{"formula": "In₆Rh₂Pt", "sg": "P3̄m1, #164", "case": "at the lattice parameters of Mg₆Rh₂Pt", "xc": "r2SCAN", "density of states within about 0.2 eV of the Fermi level [states/eV per atom]": 0.355}
{"formula": "InGa₅Al₂P₂As₆", "sg": "Fmm2, #42", "case": "-4.5% equibiaxial strain in (001)", "xc": "GLLB-SC", "calculated smallest direct gap [eV]": 1.617}
{"formula": "Mo3Al", "sg": "Fm-3m", "xc": "PET-OMat-S (machine-learned potential)", "remark": "without LO-TO splitting", "highest zone-center phonon frequency [cm-1]": 320}
{"formula": "Sn4C2AsSe", "sg": "P-6m2", "xc": "r2SCAN+rVV10", "density of states within about 0.2 eV of the Fermi level [states/eV per atom]": 0.220}
{"formula": "V₅AgC₂", "sg": "Immm, #71", "xc": "r2SCAN", "density of states within about 0.2 eV of the Fermi level [states/eV per atom]": 0.571}
{"formula": "Ag₂SiSe₃", "sg": "Cc, #9", "case": "at 1.5 gigapascals", "xc": "LDA", "calculated band gap [eV]": 1.00}
{"formula": "FeV₂TeO₅", "sg": "Cm, #8", "xc": "rVV10", "volume [Å³/atom]": 11.7}
{"formula": "Zr₄S₂Se₅Te", "sg": "P3m1, #156", "case": "(0001) biaxial strain, ε_∥ = -1.5%, ε_⊥ = 0", "xc": "r2SCAN+D3(BJ)", "mean distance to the nearest neighbour [Å]": 2.652, "shortest distance from Te to its first shell of neighbours [Å]": 2.891, "longest distance from Te to its first shell of neighbours [Å]": 2.891}
{"formula": "Zn₄Bi₂O", "sg": "I4/mmm, #139", "xc": "r2SCAN", "volume [Å³/atom]": 19.7}
{"formula": "K₂TaSBr₅", "sg": "I4mm, #107", "xc": "PBEsol", "volume [Å³/atom]": 30.1}
{"formula": "Ti₂GeAs₃", "sg": "P4̄m2, #115", "xc": "PET-MAD-S 1.6 (machine-learned potential)", "elastic constant C44 [GPa]": 51.86, "Poisson's ratio (Hill average)": 0.251, "longitudinal speed of sound in a polycrystal [km/s]": 5.367, "transverse speed of sound in a polycrystal [km/s]": 3.093, "elastic Debye temperature [K]": 398.6}
{"formula": "VNi₇", "sg": "Fm3̄m, #225", "case": "(001) biaxial strain, ε_∥ = +3%, ε_⊥ = 0", "xc": "PBEsol", "density of states within about 0.2 eV of the Fermi level [states/eV per atom]": 1.308, "spin polarisation near the Fermi level [%]": -48.54, "largest spin moment on one atom [μB]": 0.759, "energy relative to the unstrained cell [meV/atom]": 26.11, "mean in-plane stress, positive in tension [GPa]": 12.84}
{"formula": "SnAsTe3", "sg": "P21/m", "xc": "TPSS", "remark": "doubtful: it includes the strain energy of another functional's geometry", "formation energy [eV/atom]": -0.10}
{"formula": "NbPt", "sg": "Pnma, #62", "xc": "PBEsol", "bulk modulus [GPa]": 242}
{"formula": "FeTeMoO₆", "sg": "P2₁2₁2, #18", "xc": "rVV10", "remark": "not the ground state", "volume [Å³/atom]": 13.5}
{"formula": "MnFe₁₄Co", "sg": "Cmmm, #65", "case": "[100] axis strained uniaxially by +0.5%", "xc": "MEAM (force field)", "volume [Å³/atom]": 11.7}
{"formula": "TaP", "sg": "P6̄m2, #187", "xc": "r2SCAN", "density of states within about 0.2 eV of the Fermi level [states/eV per atom]": 0.145, "shear modulus (Hill average) [GPa]": 132.1, "Young's modulus (Hill average) [GPa]": 328.0, "energy relative to the I41md structure [meV/atom]": 1.08, "Poisson's ratio (Hill average)": 0.241, "longitudinal speed of sound in a polycrystal [km/s]": 5.900}
{"formula": "Zr₄RhCo₃", "sg": "P4/mmm, #123", "xc": "MACE-MPA-0 (machine-learned potential)", "volume [Å³/atom]": 16.7}
{"formula": "AlNbCN", "sg": "P6̄m2, #187", "xc": "PET-MAD-S 1.6 (machine-learned potential)", "shear modulus (Hill average) [GPa]": 154.3, "Young's modulus (Hill average) [GPa]": 381.7, "elastic constant C11 [GPa]": 475.5, "elastic constant C12 [GPa]": 152.4, "elastic constant C13 [GPa]": 90.70, "elastic constant C33 [GPa]": 556.4}
{"formula": "NiCuAl", "sg": "Imma", "case": "at 4.5 GPa", "xc": "HSE06", "calculated band gap [eV]": 0.00}
{"formula": "AuRhSe₂", "sg": "P6₃/mmc, #194", "xc": "SevenNet-0 (machine-learned potential)", "volume [Å³/atom]": 23.2}
{"formula": "Fe₃B₂", "sg": "P4/mbm, #127", "case": "at 1.5 gigapascals", "xc": "TASK", "net magnetic moment [μB/atom]": 1.45}
{"formula": "Sn₃Si₅C₆Ge₂", "sg": "P3m1, #156", "xc": "HSE06", "density of states within about 0.4 eV of the Fermi level [states/eV per atom]": 0.090}
{"formula": "Pt₂In", "sg": "P6₃/mmc, #194", "xc": "HSE06", "volume [Å³/atom]": 16.8}
{"formula": "rhombohedral MoS₂", "xc": "rev-vdW-DF2", "volume [Å³/atom]": 17.8, "lab value": "volume 17.68 Å³/atom (diffraction)"}
{"formula": "KLuFeCl6", "sg": "P312", "xc": "r2SCAN", "volume [Å³/atom]": 28.6}
{"formula": "In₈As₃Sb₅", "sg": "R3m, #160", "xc": "r2SCAN", "volume [Å³/atom]": 32.7}
{"formula": "Au₈Ag", "sg": "I4/mmm, #139", "case": "+1% strain along the [110] axis, no transverse cell relaxation", "xc": "PET-OMat-S (machine-learned potential)", "energy relative to the unstrained cell [meV/atom]": 0.939, "uniaxial stress, positive in tension [GPa]": 1.666}
{"formula": "Te₂SeSO₈", "sg": "Cm, #8", "xc": "HSE06", "calculated band gap [eV]": 4.22}
{"formula": "NbPt₂Al₃", "sg": "P4/mmm, #123", "xc": "AM05", "volume [Å³/atom]": 15.0}
{"formula": "Ti₄CoCu₈Al₃", "sg": "P4/mmm, #123", "case": "at 4 gigapascals", "xc": "PBEsol", "net magnetic moment [μB/atom]": 0.20}
{"formula": "hexagonal Mn3Ge", "sg": "P63/mmc", "case": "+1.5% uniaxial strain along [0001], other dimensions held", "xc": "LAK", "net magnetic moment [μB/atom]": 2.72, "lab value": "unstrained Mn3Ge (D0_22, I4/mmm): saturation moment per atom 0.23 μB (298 K, composition Mn3.4Ge)"}